Computed values

α-MnAs in P63/mmc / r2SCAN+D3 / unit-cell edge length a: 3.724 Å / unit-cell edge length c: 5.656 Å [experiment: a = 3.72, c = 5.71 Å (NiAs type (B8))]
ZnBi2B2O7 in Pba2 / PBE+D3 / shear modulus of a randomly oriented polycrystal: 46.2 GPa / tensile modulus (isotropic): 120 GPa / Poisson's ratio of a randomly oriented polycrystal: 0.302 / elastic tensor component C11: 167 GPa / elastic tensor component C12: 67.0 GPa / elastic tensor component C13: 68.6 GPa
Co2Al5 intermetallic in P63/mmc / OFR2 / average volume per atom: 13.4 A^3/atom [experiment: volume = 13.67 Å³/atom (diffraction)]
potassium copper thorium sulfide (K3Cu3Th2S7) in Cmcm / r2SCAN+rVV10 / energy of cohesion: 4.83 eV atom⁻¹
cubic Sc2O3 in Ia-3 / r2SCAN, Reuss's bound at 300 K / bulk modulus K: 175 GPa [experiment: bulk modulus = 154 GPa]
ScSI in Pmmn / AM05 (remark: it relaxed far from the starting structure) / unit-cell edge length a: 3.874 Å / length of lattice vector b: 5.056 Å / unit-cell edge length c: 13.716 Å
europium sulfide (Eu3S4) in I-43d / vdW-DF-cx / μ_spin(Eu): 6.42 Bohr magnetons
Fe2(SeO3)3 in P63/m / BEEF-vdW (remark: in its own antiferromagnetic order) / net magnetic moment μ: 0.00 μB/atom